Computed values

r2SCAN run on ordered InAs0.4Sb0.6 in Imm2, #44 finished: cell volume per atom = 32.4 Å³/atom
PBEsol run on MgLaIrSi2 in I-4m2, #119 finished: cell volume per atom = 18.3 Å³/atom
r2SCAN run on GdCuGe in P63/mmc, #194 finished: cell volume per atom = 19.6 Å³/atom
MACE-MPA-0 (machine-learned potential) run on ZnCd3O8 in R-3 finished: cell volume per atom = 12.2 Å³/atom
PBEsol run on BaAg2Sn2 in I4/mmm, #139 finished: cell volume per atom = 26.0 Å³/atom [observed: volume 26.26 Å³/atom (diffraction)]
rVV10 run on PtVMoSe6 in Cm, #8 finished: cell volume per atom = 21.2 Å³/atom
MACE-MPA-0 (machine-learned potential) run on t-Na3SbS4 finished: cell volume per atom = 24.2 Å³/atom [observed: volume 23.39 Å³/atom (diffraction)]
PBEsol run on Mg2CoIrSn2 in P-4m2, #115 finished: cell volume per atom = 18.5 Å³/atom
MS-PBEl run on Al2SiSe in I-42d, #122 finished: cell volume per atom = 23.8 Å³/atom
PET-OMAD-S+D3(BJ) (machine-learned potential) run on RhSnTe in P21/c, #14 finished: cell volume per atom = 21.3 Å³/atom
PBEsol run on V8AlGe2 in C2/m, #12 finished: cell volume per atom = 13.3 Å³/atom
PET-OMAD-S (machine-learned potential) run on TiNb3Ga2 in Cmmm, #65 finished: cell volume per atom = 16.3 Å³/atom